Relaxed structures from a DFT study of Fe on Ti's site in BaTiO3 (R3m)

They can include metastable forms and reference structures, such as a clean host or a free molecule. Learned potentials proposed many of the starting structures, and made any amorphous part.

A periodic cell (Ba12FeO36Ti11, charge +4), relaxed in DD-RSH-CAM with forces of up to 0.10 eV/Å left:
60
Lattice="-5.6797 6.5584 -4.6628 2.8399 8.198 4.6628 5.6797 6.5584 -4.6628" pbc="T T T"
Ba -0.022 9.865 -6.991
O -0.029 14.592 -7.004
O -2.836 9.778 -6.867
O 1.416 17.236 -6.9
O 2.825 9.852 -6.836
O 1.321 12.431 -6.768
O -1.362 12.454 -6.729
Fe -0.004 13.159 -6.206
Ti 2.843 8.416 -5.708
O -0.647 13.859 -4.675
O 0.732 13.858 -4.703
Ba -0.016 6.579 -4.65
O -1.401 8.969 -4.551
O 1.44 8.98 -4.583
O 4.232 9.07 -4.6
Ba -2.83 11.458 -4.628
Ba 2.819 11.546 -4.613
O -2.847 6.475 -4.505
O 2.852 6.539 -4.536
O -0.003 11.28 -4.533
O 4.092 13.974 -4.519
O 2.777 16.345 -4.529
Ti -0.055 9.831 -3.581
Ti 5.712 9.984 -3.624
Ti 3.052 14.935 -3.359
Ba 0.037 3.306 -2.32
Ba -2.774 8.234 -2.335
Ba 2.77 8.26 -2.291
O 4.24 10.675 -2.259
O 2.794 13.085 -2.255
Ba 5.692 13.149 -2.339
O 1.38 15.563 -2.251
O 4.27 15.62 -2.257
O -1.379 5.742 -2.219
O 1.409 5.744 -2.236
O 0.015 8.124 -2.18
O -1.474 10.646 -2.207
O 1.475 10.659 -2.213
Ba -0.009 13.045 -2.203
O -2.802 13.053 -2.213
O -1.382 15.549 -2.24
Ti 0.011 6.526 -1.31
Ti -2.844 11.474 -1.259
Ti 2.846 11.488 -1.321
Ti 0.03 16.387 -1.29
Ba -0.006 9.845 -0.019
Ba 5.686 9.979 0.018
O 1.333 2.524 0.136
O 0.003 4.931 0.093
O 1.601 7.392 0.149
O 2.909 9.759 0.135
O 1.419 12.278 0.095
O 4.276 12.342 0.053
O -1.365 12.307 0.165
O 7.052 12.37 0.155
Ti 0.111 13.055 1.027
Ti 5.571 13.138 0.985
Ti 2.636 8.384 1.3
O 1.408 9.059 2.407
Ba 2.863 8.195 4.59

A periodic cell (Ba12FeO36Ti11, charge +4, net moment 4 μB), relaxed in DD-RSH-CAM with forces of up to 0.16 eV/Å left:
60
Lattice="-5.6797 6.5584 -4.6628 2.8399 8.198 4.6628 5.6797 6.5584 -4.6628" pbc="T T T"
O -1.412 12.133 -7.104
O 0.076 14.746 -6.974
O 2.864 9.781 -6.852
O 1.577 12.271 -6.93
O 1.491 17.318 -6.851
O -2.834 9.699 -6.828
Fe 0.014 12.66 -6.077
Ti 2.886 8.387 -5.723
O -2.829 6.508 -4.566
Ba -0.027 6.551 -4.601
O 2.847 6.585 -4.563
O 1.449 9.016 -4.581
O 4.25 9.094 -4.573
O 0.046 11.393 -4.61
Ba 2.891 11.5 -4.634
O 4.262 13.926 -4.557
O -0.246 14.033 -4.632
O 1.47 18.875 -4.625
O -1.328 9.012 -4.531
O 2.803 16.182 -4.522
Ti -0.029 9.803 -3.59
Ti 5.696 9.957 -3.576
Ti 2.699 5.143 -3.494
Ti 3.121 14.861 -3.313
Ba 0.026 3.359 -2.332
O 1.467 5.789 -2.256
Ba -2.795 8.236 -2.322
Ba 2.803 8.274 -2.293
O -1.378 10.664 -2.285
O -2.746 13.094 -2.264
O 2.846 13.112 -2.305
Ba 5.738 13.153 -2.305
O 1.431 15.514 -2.254
Ba 2.849 17.927 -2.349
O -1.305 5.813 -2.19
O 0.044 8.203 -2.211
O 1.543 10.709 -2.199
O 4.282 10.689 -2.208
Ba 0.083 13.052 -2.175
O -1.36 15.543 -2.245
O 4.322 15.591 -2.243
Ti -2.72 11.534 -1.357
Ti 2.892 11.484 -1.254
Ti 0.019 16.307 -1.309
Ti -0.069 6.65 -1.195
Ba 0.026 0.044 -0.023
Ba 2.804 4.858 -0.034
O 4.154 7.326 0.038
Ba 0.041 9.902 -0.003
O 0.043 4.921 0.11
O 2.899 9.836 0.135
Ba 5.727 10.063 0.07
O -1.4 12.29 0.093
O 1.402 12.335 0.13
O 4.354 12.367 0.087
O 1.323 2.473 0.219
O 1.529 7.46 0.152
Ti -0.017 13.135 1.07
Ti 2.657 8.39 1.262
O 1.452 9.061 2.449

A periodic cell (Ba12FeO36Ti11, charge +3, net moment 5 μB), relaxed in DD-RSH-CAM with forces of up to 0.12 eV/Å left:
60
Lattice="-5.6797 6.5584 -4.6628 2.8399 8.198 4.6628 5.6797 6.5584 -4.6628" pbc="T T T"
O -2.827 9.748 -6.852
O 2.847 9.798 -6.872
O 1.369 12.355 -6.855
O 1.466 17.286 -6.897
Fe -0.256 13.124 -5.802
O -2.796 6.522 -4.556
O 2.831 6.537 -4.577
O 4.215 9.068 -4.601
Ba 2.827 11.461 -4.588
O -1.409 13.932 -4.555
O 1.397 13.945 -4.606
O 4.137 13.973 -4.568
O 1.413 18.888 -4.588
O -1.421 9.01 -4.522
O 1.298 9.131 -4.546
O -0.051 11.467 -4.544
O 2.855 16.387 -4.541
Ti 5.595 9.924 -3.635
Ti -0.09 9.643 -3.454
Ti 3.01 14.911 -3.474
Ba 2.75 8.2 -2.35
O 4.215 5.717 -2.304
Ba -2.851 8.268 -2.33
O 5.625 8.275 -2.284
O 4.263 10.63 -2.255
O -1.433 10.709 -2.257
Ba 0.003 13.109 -2.258
Ba 5.688 13.142 -2.33
O 1.404 15.555 -2.278
O 4.264 15.599 -2.27
Ba 2.822 18.023 -2.341
O -1.459 5.778 -2.205
O 1.295 5.798 -2.209
O -0.048 8.208 -2.239
O 1.487 10.686 -2.186
O -2.822 13.098 -2.216
O 2.865 13.051 -2.216
O -1.357 15.579 -2.199
Ti -0.06 6.487 -1.252
Ti -2.877 11.514 -1.296
Ti 2.856 11.495 -1.27
Ti 0.038 16.344 -1.293
Ti 5.779 16.473 -1.253
Ba 2.755 4.878 -0.028
Ba 0.027 9.878 -0.005
Ba 5.682 9.935 0.03
Ba 2.888 14.727 -0.015
O -0.054 4.947 0.063
O 1.461 7.422 0.123
O 2.875 9.764 0.126
O 1.438 12.315 0.101
O 4.332 12.309 0.109
O 1.277 2.487 0.196
O -1.348 12.381 0.179
Ti 0.098 13.119 1.031
Ti 5.75 13.163 1.022
Ti 2.802 8.21 1.071
Ba 2.913 11.466 2.291
O 1.399 9.06 2.431
Ba 2.853 8.203 4.604

A periodic cell (Ba12FeO36Ti11, charge +2, net moment 4 μB), relaxed in DD-RSH-CAM:
60
Lattice="-5.6797 6.5584 -4.6628 2.8399 8.198 4.6628 5.6797 6.5584 -4.6628" pbc="T T T"
Ba -0.018 9.805 -6.968
O -2.857 9.785 -6.873
O 2.839 9.771 -6.882
O 1.377 12.276 -6.926
O -0.021 14.761 -6.882
Ti 2.986 8.268 -5.853
Fe -0.237 13.004 -5.696
Ba 0.036 6.585 -4.655
O -2.858 6.505 -4.554
O 2.825 6.522 -4.58
O 4.218 8.989 -4.597
Ba 2.88 11.447 -4.643
O 1.396 13.909 -4.609
O -1.391 9.068 -4.522
O 1.349 9.063 -4.54
O -0.01 11.477 -4.516
O 4.22 13.964 -4.549
O 2.754 16.29 -4.544
Ti 0.002 9.814 -3.574
Ti 5.773 9.957 -3.573
Ti 3.036 14.828 -3.45
Ba 0.046 3.32 -2.341
O 4.221 5.741 -2.301
O -1.514 5.753 -2.263
Ba 2.804 8.23 -2.336
Ba -2.791 8.257 -2.336
O 6.989 10.58 -2.288
Ba -0.023 13.144 -2.277
O 2.794 13.103 -2.276
Ba 5.71 13.125 -2.303
O 4.237 15.569 -2.277
O 1.311 5.807 -2.205
O -0.025 8.191 -2.218
O -1.506 10.687 -2.178
O 1.442 10.697 -2.204
O 4.179 10.698 -2.248
O -2.884 13.044 -2.192
O -1.418 15.586 -2.24
O 1.355 15.608 -2.195
Ti 2.84 11.512 -1.3
Ti -0.011 16.4 -1.28
Ti 0.05 6.63 -1.211
Ti -2.746 11.555 -1.152
Ba 2.81 4.912 0.025
Ba 0.024 9.885 0.012
Ba 5.646 9.922 0.048
O 1.344 2.49 0.096
O -0.031 4.907 0.075
O 1.396 7.405 0.089
O 4.165 7.394 0.124
O 2.823 9.787 0.119
O -1.47 12.293 0.1
O 1.392 12.333 0.092
O 4.284 12.33 0.102
O 7.043 12.301 0.096
Ti 5.726 13.154 1.048
Ti 2.814 8.258 1.078
Ti 0.145 13.169 1.091
O 1.393 9.031 2.432
Ba 2.86 8.22 4.638

A periodic cell (Ba12FeO36Ti11, charge +1, net moment 3 μB), relaxed in DD-RSH-CAM with forces of up to 0.15 eV/Å left:
60
Lattice="-5.6797 6.5584 -4.6628 2.8399 8.198 4.6628 5.6797 6.5584 -4.6628" pbc="T T T"
O -2.818 9.842 -6.89
O 2.828 9.821 -6.884
O -1.443 12.29 -6.916
O 1.434 12.289 -6.904
O -0.001 14.735 -6.949
O 1.482 17.236 -6.874
Fe -0.003 13.262 -5.651
Ba 0.005 6.58 -4.674
O 1.383 9.048 -4.562
O 4.288 9.029 -4.578
O 0.002 11.45 -4.617
Ba 2.898 11.468 -4.634
O -2.861 6.498 -4.499
O 2.864 6.502 -4.511
O -1.376 9.056 -4.549
O 1.454 13.975 -4.527
O 4.216 13.965 -4.543
O 2.855 16.346 -4.533
Ti 0.005 9.849 -3.631
Ti 5.679 9.765 -3.59
Ti 2.876 14.766 -3.589
Ba 5.686 13.097 -2.363
Ba 2.843 17.988 -2.367
Ba 0.007 3.277 -2.327
Ba -2.809 8.231 -2.342
Ba 2.812 8.224 -2.344
Ba -0.009 13.128 -2.308
O -1.376 5.742 -2.218
O 1.37 5.751 -2.219
O -0.002 8.147 -2.224
O -1.453 10.695 -2.234
O 1.453 10.689 -2.242
O 4.206 10.672 -2.224
O -2.84 13.082 -2.21
O 2.841 13.08 -2.224
O -1.37 15.627 -2.203
O 1.374 15.621 -2.192
O 4.307 15.601 -2.207
Ti 0 6.531 -1.294
Ti -2.834 11.487 -1.282
Ti 2.837 11.483 -1.296
Ti -0.008 16.425 -1.274
Ti 5.695 16.413 -1.277
Ba 2.786 4.917 0.031
Ba 0.001 9.822 -0.044
Ba 5.681 9.858 -0.026
O 1.394 2.481 0.096
O -0.001 4.857 0.128
O 1.465 7.406 0.12
O 4.224 7.419 0.136
O 2.828 9.789 0.117
O -1.361 12.3 0.109
O 1.41 12.302 0.083
O 4.272 12.3 0.083
O 7.048 12.302 0.103
Ti 0.056 13.061 1.018
Ti 5.632 13.062 1.009
Ti 2.804 8.224 1.063
O 1.385 9.047 2.44
Ba 2.842 8.191 4.629

A periodic cell (Ba12FeO36Ti11, charge -1, net moment 5 μB), relaxed in DD-RSH-CAM with forces of up to 0.14 eV/Å left:
60
Lattice="-5.6797 6.5584 -4.6628 2.8399 8.198 4.6628 5.6797 6.5584 -4.6628" pbc="T T T"
Ba 0.004 13.121 -9.303
Ba 0.001 9.865 -6.999
O 1.467 12.274 -6.959
O -2.838 9.769 -6.877
O 2.842 9.776 -6.878
O 1.48 17.257 -6.88
Fe -0.003 13.129 -5.854
Ba 2.847 11.476 -4.667
O -2.828 6.518 -4.559
O 2.833 6.524 -4.561
O 4.29 9.047 -4.567
O 0.006 11.422 -4.553
O 1.462 13.972 -4.557
O -1.374 9.036 -4.533
O 1.386 9.036 -4.538
O 4.209 13.977 -4.533
O 2.84 16.368 -4.542
Ti 0.009 9.829 -3.6
Ti 5.67 9.771 -3.582
Ti 2.84 14.772 -3.612
O 4.215 5.713 -2.296
Ba -2.85 8.191 -2.34
Ba 2.85 8.211 -2.328
O 5.675 8.259 -2.296
Ba 0.011 13.107 -2.33
Ba 5.672 13.097 -2.342
O -1.372 5.761 -2.215
O 1.373 5.762 -2.218
O 0.003 8.155 -2.198
O -1.453 10.684 -2.216
O 1.455 10.687 -2.207
O 4.209 10.704 -2.212
O -2.823 13.085 -2.214
O 2.829 13.093 -2.216
O -1.377 15.581 -2.211
O 1.387 15.599 -2.219
O 4.288 15.6 -2.217
Ti 0.005 6.52 -1.26
Ti -2.832 11.481 -1.281
Ti -0.002 16.381 -1.291
Ti 5.679 16.384 -1.288
Ti 2.837 11.529 -1.239
Ba 2.836 4.907 -0.024
Ba 0.017 9.851 -0.018
Ba 5.666 9.857 -0.034
Ba 2.84 14.745 0.005
O 1.384 2.493 0.097
O -0.003 4.912 0.099
O 1.467 7.393 0.131
O 4.225 7.391 0.105
O 2.843 9.768 0.141
O -1.378 12.314 0.101
O 1.404 12.31 0.108
O 4.284 12.316 0.108
O 7.064 12.32 0.093
Ti 2.842 8.178 1.058
Ti -0.062 13.154 1.094
Ti 5.746 13.161 1.083
Ba 2.842 11.485 2.305
O 1.381 9.028 2.455

A periodic cell (Ba12FeO36Ti11, charge -2, net moment 4 μB), relaxed in DD-RSH-CAM with forces of up to 0.11 eV/Å left:
60
Lattice="-5.6797 6.5584 -4.6628 2.8399 8.198 4.6628 5.6797 6.5584 -4.6628" pbc="T T T"
Ba 0.004 13.137 -9.304
Ba -0.008 9.864 -6.974
O 1.511 12.237 -7.004
O -2.852 9.768 -6.908
O 2.846 9.78 -6.895
O 1.482 17.271 -6.903
Fe 0.013 13.114 -5.802
Ba -2.834 11.462 -4.681
O -2.825 6.501 -4.572
O 2.818 6.517 -4.593
Ba -0.007 6.557 -4.646
O 4.275 9.062 -4.596
Ba 2.834 11.492 -4.641
O -1.403 9.005 -4.543
O 1.398 9.007 -4.544
O 0.001 11.342 -4.495
O 1.518 14.018 -4.5
O 4.229 13.992 -4.538
O 2.849 16.404 -4.543
Ti 2.85 14.797 -3.584
Ti 0.042 9.811 -3.544
Ti 5.634 9.775 -3.534
O 4.129 5.657 -2.372
O 5.68 8.356 -2.378
Ba -2.855 8.193 -2.339
Ba 2.855 8.202 -2.316
O 4.233 10.697 -2.27
Ba 0.018 13.113 -2.328
Ba 5.676 13.105 -2.342
O -1.379 5.753 -2.23
O 1.361 5.752 -2.246
O -0.001 8.15 -2.199
O 1.446 10.642 -2.227
O -1.463 10.67 -2.206
O -2.823 13.089 -2.203
O 2.839 13.089 -2.216
O -1.382 15.585 -2.203
O 1.4 15.614 -2.208
O 4.295 15.613 -2.212
Ti -2.837 11.478 -1.264
Ti 5.68 16.398 -1.267
Ti -0.004 6.492 -1.236
Ti 2.845 11.559 -1.179
Ti -0.001 16.419 -1.246
Ba 0.025 9.842 -0.02
Ba 5.67 9.847 -0.025
O 4.233 12.263 0.049
O 1.404 2.503 0.061
O -0.002 4.97 0.058
O 1.472 7.398 0.129
O 4.201 7.411 0.141
O 2.85 9.776 0.126
O -1.375 12.307 0.089
O 1.435 12.274 0.058
O 7.053 12.302 0.067
Ti 2.849 8.191 1.082
Ti -0.088 13.158 1.119
Ti 5.764 13.169 1.103
Ba 2.842 11.481 2.323
O 1.381 9.035 2.459

A periodic cell (Ba12FeO36Ti11, charge +4, net moment 4 μB), relaxed in DD-RSH-CAM with forces of up to 0.16 eV/Å left:
60
Lattice="-5.6797 6.5584 -4.6628 2.8399 8.198 4.6628 5.6797 6.5584 -4.6628" pbc="T T T"
O 2.777 9.835 -6.972
O -1.422 12.287 -6.942
O -2.846 9.726 -6.825
O 1.347 12.352 -6.831
Fe -0.164 13.164 -5.736
O 2.825 6.544 -4.584
O 1.363 9.106 -4.565
O 4.232 9.082 -4.606
Ba 2.847 11.509 -4.616
O -1.46 13.937 -4.551
O 1.462 13.961 -4.595
O 4.21 13.987 -4.592
O 2.855 16.402 -4.594
Ba 0.019 16.462 -4.603
O -2.88 6.406 -4.547
O -1.396 8.978 -4.517
O -0.02 11.446 -4.517
Ti 2.85 14.775 -3.672
Ti -2.565 4.918 -3.488
Ti -0.045 9.613 -3.474
Ti 5.778 10.047 -3.491
Ba -2.825 8.187 -2.339
O -0.001 8.19 -2.261
Ba 2.805 8.168 -2.333
O 5.628 8.301 -2.271
O 4.273 10.605 -2.289
O -1.444 10.683 -2.277
O 7.109 10.701 -2.302
Ba 0.06 13.126 -2.293
Ba 5.677 13.19 -2.319
O 4.265 15.615 -2.269
Ba 2.753 17.993 -2.316
O -1.435 5.737 -2.243
O 1.336 5.799 -2.193
O 1.504 10.665 -2.191
O 2.876 13.03 -2.244
O -2.8 13.053 -2.167
O -1.4 15.553 -2.225
O 1.377 15.572 -2.231
Ti 5.604 16.404 -1.356
Ti -2.847 11.464 -1.314
Ti 2.861 11.478 -1.283
Ti 0.016 16.323 -1.289
Ti 0.082 6.533 -1.171
Ba 2.849 4.896 -0.059
Ba 0.044 9.823 -0.02
Ba 2.903 14.707 -0.048
Ba 8.492 14.76 -0.024
O -0.005 4.97 0.072
O 1.433 7.403 0.092
O 2.878 9.754 0.124
O -1.402 12.317 0.122
O 1.468 12.295 0.109
O 4.341 12.303 0.119
O 7.074 12.312 0.075
O 1.23 2.463 0.178
Ti 5.76 13.16 1.022
Ti 2.865 8.235 1.076
Ba 2.94 11.463 2.309
O 1.371 9.093 2.462

A periodic cell (Ba12FeO36Ti11, charge +4, net moment 10 μB), relaxed in HSE06 with forces of up to 0.16 eV/Å left:
60
Lattice="-5.6797 6.5584 -4.6628 2.8399 8.198 4.6628 5.6797 6.5584 -4.6628" pbc="T T T"
O 2.769 9.838 -6.969
O -1.373 12.277 -6.947
O 1.305 12.343 -6.852
O -2.852 9.743 -6.837
Fe -0.131 13.158 -5.737
Ba -2.818 11.449 -4.702
O -2.9 6.418 -4.559
O 2.82 6.541 -4.578
O 1.379 9.102 -4.572
O 4.236 9.079 -4.608
Ba 2.841 11.515 -4.618
O -1.451 13.94 -4.554
O 1.467 13.968 -4.592
O 4.219 13.989 -4.583
Ba 0.016 16.448 -4.62
O 2.868 16.412 -4.59
O 1.397 18.865 -4.588
O -1.395 8.976 -4.519
O -0.01 11.437 -4.514
Ti 2.857 14.774 -3.653
Ti -0.036 9.623 -3.469
Ti 5.768 10.025 -3.492
O -1.457 5.737 -2.254
Ba -2.831 8.189 -2.33
O 0.003 8.191 -2.256
Ba 2.823 8.173 -2.324
O 5.636 8.308 -2.28
O 4.272 10.604 -2.293
O -1.429 10.684 -2.279
O 7.109 10.701 -2.302
Ba 0.062 13.123 -2.301
Ba 5.678 13.178 -2.314
O 4.266 15.604 -2.26
Ba 2.768 17.993 -2.313
O 1.354 5.791 -2.195
O 1.5 10.665 -2.186
O 2.878 13.044 -2.239
O -2.801 13.067 -2.175
O -1.407 15.556 -2.236
O 1.375 15.578 -2.231
Ti -2.835 11.47 -1.31
Ti 2.859 11.486 -1.281
Ti 0.01 16.335 -1.287
Ti 5.608 16.407 -1.345
Ti 0.091 6.532 -1.163
Ba 0.041 9.829 -0.018
Ba 2.891 14.713 -0.031
Ba 8.489 14.766 -0.009
O -0.007 4.966 0.07
O 1.422 7.389 0.093
O 2.87 9.756 0.125
O -1.411 12.326 0.107
O 1.458 12.294 0.102
O 4.323 12.297 0.112
O 1.233 2.449 0.163
Ti 5.738 13.142 1.012
Ti 2.864 8.242 1.09
Ti 0.243 13.109 1.165
Ba 2.919 11.473 2.319
O 1.379 9.087 2.462

A periodic cell (Ba12FeO36Ti11, charge +3, net moment 9 μB), relaxed in HSE06 with forces of up to 0.14 eV/Å left:
60
Lattice="-5.6797 6.5584 -4.6628 2.8399 8.198 4.6628 5.6797 6.5584 -4.6628" pbc="T T T"
Ba -0.023 9.828 -6.987
O -1.418 12.273 -6.965
O -2.842 9.77 -6.854
O 2.838 9.804 -6.878
O 1.345 12.338 -6.885
O 1.466 17.285 -6.908
Fe -0.208 13.107 -5.802
O -2.813 6.525 -4.552
O 2.821 6.545 -4.573
O 1.314 9.123 -4.56
O 4.222 9.067 -4.604
Ba 2.819 11.469 -4.602
O 1.438 13.947 -4.591
O -1.386 13.954 -4.562
O 4.126 13.967 -4.568
O -1.424 9.01 -4.522
O -0.027 11.445 -4.526
O 2.853 16.398 -4.547
Ti 5.617 9.91 -3.618
Ti -0.085 9.659 -3.462
Ti 2.985 14.91 -3.471
Ba -2.859 8.245 -2.318
Ba 2.782 8.2 -2.346
O 5.639 8.289 -2.284
O 4.266 10.635 -2.253
O -1.426 10.706 -2.258
Ba 0.011 13.119 -2.273
Ba 5.68 13.14 -2.33
O 1.393 15.564 -2.272
O 4.257 15.593 -2.266
O -1.449 5.773 -2.203
O 1.327 5.796 -2.211
O -0.036 8.207 -2.238
O 1.482 10.675 -2.188
O -2.819 13.103 -2.227
O 2.861 13.056 -2.212
O -1.378 15.589 -2.203
Ti -0.044 6.483 -1.256
Ti -2.87 11.516 -1.291
Ti 2.845 11.488 -1.27
Ti 0.013 16.359 -1.282
Ti 5.77 16.474 -1.246
Ba 2.787 4.889 -0.02
Ba 0.017 9.872 -0.005
Ba 5.69 9.918 0.028
Ba 2.865 14.731 -0.011
O -0.038 4.945 0.069
O 1.458 7.421 0.121
O 2.872 9.773 0.123
O 1.417 12.31 0.104
O 4.314 12.309 0.112
O 7.079 12.333 0.07
O 1.303 2.476 0.177
O -1.373 12.364 0.159
Ti 0.067 13.12 1.034
Ti 5.722 13.147 1.018
Ti 2.794 8.223 1.081
Ba 2.892 11.474 2.298
O 1.389 9.057 2.427
Ba 2.846 8.209 4.621

A periodic cell (Ba12FeO36Ti11, charge +2, net moment 8 μB), relaxed in HSE06 with forces of up to 0.20 eV/Å left:
60
Lattice="-5.6797 6.5584 -4.6628 2.8399 8.198 4.6628 5.6797 6.5584 -4.6628" pbc="T T T"
Ba -0.002 9.82 -6.959
O -2.845 9.809 -6.876
O 2.836 9.774 -6.878
O 1.382 12.278 -6.927
Ti 2.981 8.269 -5.845
Fe -0.197 13.034 -5.7
Ba 0.034 6.578 -4.652
O -2.859 6.512 -4.56
O 2.817 6.521 -4.575
O 4.215 8.986 -4.597
Ba -2.844 11.486 -4.633
Ba 2.879 11.451 -4.636
O 1.4 13.918 -4.626
O 4.219 13.956 -4.554
O 2.74 16.287 -4.556
O -1.388 9.066 -4.529
O 1.359 9.052 -4.539
O 0.01 11.49 -4.505
Ti 0.008 9.816 -3.566
Ti 5.774 9.945 -3.574
Ti 3.025 14.819 -3.448
Ba 0.037 3.325 -2.333
O -1.52 5.749 -2.265
O 4.273 5.773 -2.311
Ba 2.814 8.224 -2.324
O 5.635 8.207 -2.251
Ba -2.797 8.251 -2.336
O 6.986 10.572 -2.285
Ba -0.022 13.14 -2.272
O 2.784 13.103 -2.277
Ba 5.705 13.126 -2.307
O 4.224 15.563 -2.276
O 1.328 5.799 -2.205
O -0.025 8.188 -2.22
O -1.5 10.681 -2.182
O 1.432 10.685 -2.198
O 4.175 10.697 -2.248
O -2.892 13.044 -2.198
O -1.419 15.595 -2.236
O 1.356 15.605 -2.207
Ti 2.837 11.509 -1.291
Ti -0.008 16.408 -1.278
Ti 0.059 6.627 -1.204
Ti -2.75 11.549 -1.152
Ba 0.015 0.021 -0.013
Ba 0.018 9.883 0.027
Ba 5.642 9.905 0.037
O 1.354 2.491 0.085
O -0.03 4.91 0.074
O 1.39 7.4 0.084
O 4.174 7.403 0.135
O 2.816 9.796 0.119
O -1.488 12.285 0.094
O 1.384 12.327 0.095
O 4.272 12.322 0.098
O 7.033 12.296 0.095
Ti 5.706 13.142 1.042
Ti 2.815 8.257 1.083
Ti 0.134 13.171 1.1
O 1.392 9.025 2.434

A periodic cell (Ba12FeO36Ti11, charge +1, net moment 7 μB), relaxed in HSE06 with forces of up to 0.20 eV/Å left:
60
Lattice="-5.6797 6.5584 -4.6628 2.8399 8.198 4.6628 5.6797 6.5584 -4.6628" pbc="T T T"
O -0.001 14.693 -6.958
O -2.814 9.846 -6.885
O 2.824 9.827 -6.88
O -1.435 12.304 -6.918
O 1.435 12.299 -6.91
O 1.466 17.22 -6.876
Fe -0.002 13.232 -5.674
Ba 0.002 6.572 -4.673
O -4.283 9.044 -4.564
O 1.387 9.041 -4.558
O 4.287 9.034 -4.572
O 0.002 11.442 -4.625
Ba 2.881 11.48 -4.639
O -2.865 6.511 -4.503
O 2.864 6.517 -4.515
O -1.384 9.047 -4.547
O 1.454 13.971 -4.528
O 4.221 13.963 -4.545
O 2.853 16.355 -4.537
Ti 0.001 9.839 -3.622
Ti 5.681 9.792 -3.606
Ti 2.875 14.767 -3.587
Ba 5.687 13.099 -2.355
Ba 2.842 18.012 -2.361
Ba 0.004 3.28 -2.332
Ba -2.811 8.221 -2.329
Ba 2.813 8.218 -2.332
Ba -0.006 13.128 -2.32
O -1.379 5.742 -2.221
O 1.377 5.751 -2.224
O 0 8.152 -2.225
O -1.445 10.691 -2.241
O 1.446 10.687 -2.244
O 4.22 10.659 -2.221
O -2.843 13.081 -2.213
O 2.846 13.081 -2.222
O -1.375 15.625 -2.206
O 1.378 15.613 -2.191
O 4.302 15.594 -2.205
Ti 0 6.533 -1.29
Ti -2.836 11.478 -1.284
Ti 2.839 11.479 -1.294
Ti -0.004 16.42 -1.272
Ti 5.689 16.412 -1.271
Ba 2.802 4.927 0.026
Ba -0.002 9.828 -0.039
Ba 5.686 9.845 -0.016
O 0 4.878 0.118
O 1.461 7.405 0.117
O 4.226 7.416 0.134
O 2.83 9.799 0.116
O -1.371 12.299 0.102
O 1.407 12.305 0.088
O 4.276 12.302 0.089
O 7.055 12.302 0.098
Ti 0.04 13.07 1.029
Ti 5.645 13.072 1.022
Ti 2.806 8.224 1.066
O 1.384 9.049 2.441
Ba 2.842 8.184 4.638

A periodic cell (Ba12FeO36Ti11, net moment 6 μB), relaxed in HSE06 with forces of up to 0.13 eV/Å left:
60
Lattice="-5.6797 6.5584 -4.6628 2.8399 8.198 4.6628 5.6797 6.5584 -4.6628" pbc="T T T"
O 1.424 12.252 -6.956
O 0.024 14.806 -6.962
O -2.85 9.763 -6.891
O 2.842 9.753 -6.887
O -1.41 12.265 -6.938
O 1.481 17.243 -6.869
Fe 0.143 13.146 -5.782
Ba 2.872 11.442 -4.684
Ba 0.021 16.376 -4.693
O -2.833 6.488 -4.567
O 2.816 6.5 -4.574
O -4.277 9.019 -4.572
O -1.375 9.007 -4.551
O 1.397 9.003 -4.557
O 4.302 9.012 -4.575
Ba -2.841 11.417 -4.647
O -1.444 13.905 -4.613
O 1.481 13.945 -4.565
O 4.241 13.946 -4.553
O 0.023 11.396 -4.547
O 2.858 16.344 -4.548
O 1.4 18.898 -4.487
Ti 5.693 9.728 -3.568
Ti 0.026 9.794 -3.607
Ti 2.903 14.76 -3.595
Ba 2.854 8.201 -2.35
Ba 5.705 13.068 -2.368
Ba -2.817 8.162 -2.347
Ba 0.026 13.091 -2.347
Ba 2.861 18.001 -2.319
O -1.35 5.734 -2.222
O 1.456 5.725 -2.233
O 0.028 8.123 -2.214
O -1.439 10.65 -2.222
O 1.46 10.644 -2.229
O 4.221 10.677 -2.232
O -2.807 13.06 -2.22
O 2.838 13.062 -2.232
O -1.378 15.549 -2.238
O 1.391 15.576 -2.228
O 4.277 15.559 -2.238
Ti 0.026 6.482 -1.256
Ti -2.79 11.452 -1.281
Ti 2.838 11.472 -1.287
Ti 0.002 16.37 -1.299
Ti 5.69 16.356 -1.285
Ba 0.038 9.81 -0.025
Ba -2.824 14.74 -0.012
Ba 2.817 14.737 -0.009
O 0.021 4.898 0.08
O 1.485 7.366 0.112
O 2.861 9.756 0.113
O -1.384 12.276 0.089
O 1.396 12.284 0.104
O 4.275 12.278 0.086
Ti 2.867 8.159 1.039
Ti 5.611 13.101 1.029
Ti -0.04 13.102 1.055
Ba 2.829 11.44 2.325
O 1.382 9.003 2.44
